Calculated properties

[r2SCAN] Fr2AgInF6 [Fm-3m]: electronic band gap at the r2SCAN level without SOC = 2.73 eV
[r2SCAN] Cu4Li3O8Sn [C2/m]: O 2p PDOS per atom integrated over occupied states = 5.1, mean energy of the filled oxygen 2p states measured from the Fermi level = -3.72 eV
[r2SCAN] InLi2O4Sc [P2/m]: Sc 3d PDOS per atom integrated over occupied states = 1.2, barycentre of the filled part of the Sc 3d band referenced to the valence band edge Ev = -2.26 eV, In 5s PDOS per atom integrated over occupied states = 0.5, barycentre of the filled part of the In 5s band referenced to the valence band edge Ev = -4.59 eV, In 5p PDOS per atom integrated over occupied states = 0.7, barycentre of the filled part of the In 5p band referenced to the valence band edge Ev = -2.85 eV
[r2SCAN] Ge3Pt4Y2Zn [P-4m2]: real dielectric function ε1(633 nm) = -3.9, ε″(633 nm) = 11
[r2SCAN+rVV10] MoS2Te4W2 [P3m1]: DOS at EF = 0.056 per eV per atom
[r2SCAN] C2DyMo [Pnma]: mean imaginary dielectric constant ε₂ due to interband transitions at wavelengths of 800 to 2500 nm = 25
[r2SCAN+rVV10] SbSe3Sn [R3m], Mössbauer hyperfine parameters of 119Sn: isomeric shift of Sn referred to CaSnO3 or SnO2 = 2.73 mm/s, ΔEQ(Sn) = 0.01 mm/s, Sn-site Vzz = -0.153 ×10²¹ V/m², η of the EFG at Sn = 0.00
[r2SCAN+rVV10] cubic Cl6K2Re: mean atomic volume = 25.6 Å3/atom [observed: volume = 26.64 Å³/atom (diffraction)]
[HSE06] C13H10N2O4 [P21]: computed energy band gap = 3.18 eV
[r2SCAN] LiO4SiY [Pnma]: Y 4d PDOS per atom integrated over occupied states = 1.1, barycentre of the filled part of the Y 4d band referenced to the valence band edge Ev = -2.68 eV, Si 3p PDOS per atom integrated over occupied states = 0.9, barycentre of the filled part of the Si 3p band referenced to the valence band edge Ev = -3.60 eV, O 2p PDOS per atom integrated over occupied states = 5.1, barycentre of the filled part of the O 2p band referenced to the valence band edge Ev = -2.01 eV
[r2SCAN+rVV10] Ba8CuPd2 [C2/m]: heat of formation = -0.16 eV per atom
[r2SCAN+rVV10 shifted to the HSE06 gap] AcCs3O6Sb2 [P-3m1]: E_onset (direct absorption, α = 1/μm) = 4.13 eV, computed absorption edge offset above Eg = 0.11 eV, E_onset (direct absorption, α = 10/μm) = 4.22 eV, α_dir(589 nm) = 0.00 per μm, limiting efficiency of a 0.5-micrometre-thick solar cell based on the direct absorption spectrum = 0.0 %
[r2SCAN] CaN8Si6 [Imm2]: D_calc = 3.03 g cm⁻³
[r2SCAN+rVV10] C7H7NS5 [P21/c]: S 3p PDOS per atom integrated over occupied states = 3.8, barycentre of the filled part of the S 3p band referenced to the valence band edge Ev = -3.41 eV
[r2SCAN] Ca2Ni3Ga [P63/mmc]: ρλ along the worst axis = 23.8 ×10⁻¹⁶ Ω m²
[r2SCAN] Ba5Ir2O9 [P321]: mh (∥ ab) = 6.1 m_e, hole mass parallel to the c-axis = 12 m_e
[r2SCAN+rVV10] C7H10NO6P [P-1]: n-type DOS effective mass = 3.9 m_e, effective density of states in the conduction band at 300 K = 1.9e+20 cm⁻³, spacing of the two lowest CBs = 0.06 eV, effective mass of a hole (m*h) = 6.3 m_e, hole density-of-states effective mass = 9.3 m_e, valence band effective density of states Nv at 300 K = 7.1e+20 cm⁻³
[r2SCAN] Cu3MnTi8 [P4/mmm]: ħω_p (intraband, unscreened) = 3.04 eV, lowest principal unscreened plasma frequency = 2.09 eV, lowest volume plasmon energy Ep = 15.59 eV, negative of the ratio of the real to the imaginary part of the permittivity at 633 nm = 0.08, solar absorptance at zero transmittance = 40 %, visible transmittance T_vis at a film thickness of 10 nm = 19 %
[r2SCAN] F6K4Mg [R-3c]: mh (∥ ab) = 37 m_e
[r2SCAN+U] beta-BaO7Si2V: Ba 5p PDOS per atom integrated over occupied states = 5.9, barycentre of the filled part of the Ba 5p band referenced to the valence band edge Ev = -12.31 eV, V 3d PDOS per atom integrated over occupied states = 3.0, barycentre of the filled part of the V 3d band referenced to the valence band edge Ev = -3.61 eV, Si 3p PDOS per atom integrated over occupied states = 0.9, barycentre of the filled part of the Si 3p band referenced to the valence band edge Ev = -6.38 eV
[r2SCAN+U] MoO7P2 [P21/c]: shortest P–O distance = 1.50 Å, shortest Mo–O distance = 1.98 Å
[r2SCAN] Ca2FeRh2 [Immm]: Ca-site Vzz = -3.06 ×10²¹ V/m², η of the EFG at Ca = 0.51, absolute value of eQV_zz/h at the calcium nucleus = 3.02 MHz, highest NQR transition frequency for Ca = 0.629 MHz, Fe-site Vzz = -3.62 ×10²¹ V/m², η of the EFG at Fe = 0.77
[r2SCAN] CeFe2Al10 [Cmcm]: heat of formation = -0.30 eV per atom
[r2SCAN] In3Mg3Rh2Zn [P-62m] (remark: metallic, and in good metals electrons carry most of the heat): K/μ = 2.47, vl = 4.32 km/s, transverse sound velocity = 2.22 km/s, Debye-averaged speed of sound = 2.48 km/s, T_Debye = 280 K, minimum lattice thermal conductivity κ_min = 0.70 W/m·K